First-principles data

crystal  space group  system  measured  functional  atomic volume [Å³ per atom]
ordered CdIn0.5Ga0.5GeN3  P1  -  -  r2SCAN  13
half-Heusler CoHfSb  -  -  -  r2SCAN+rVV10  18
SrIF (strontium fluoroiodide)  R-3m  -  -  vdW-DF-cx  29
B2 CuSc  -  -  volume 17.26 Å³/atom (diffraction)  r2SCAN  17
Be4Li7Mo9N36Si14  Cm  -  -  r2SCAN+rVV10  9
AsBeCs4Ga3O16Ti3  P1  -  -  HSE06  18
CuVS3  Pmn21  -  -  r2SCAN  22
Ge10MoNaSe4Te8  P3m1  -  -  r2SCAN+rVV10  26
GaH3O6W  P6_3  -  -  r2SCAN+rVV10  11
AgBiMnO6Te  P2_1  -  -  HSE06  13
CsGe2Nb8Te8  P4/m  spin-restricted  -  r2SCAN+rVV10  27
Ca2Mo3O8  R-3m  -  -  HSE06  12
ZnP2 (zinc diphosphide)  P4_2/ncm  -  ZnP2 (P41212): volume 19.99 Å³/atom (diffraction)  r2SCAN+rVV10  19
Al4GeO8  C2/m  -  -  HSE06  10
Ga5NaS8  P-4  -  -  r2SCAN+rVV10  22
CeCo15CuS32Zn7  Cm  spin-restricted  -  r2SCAN  16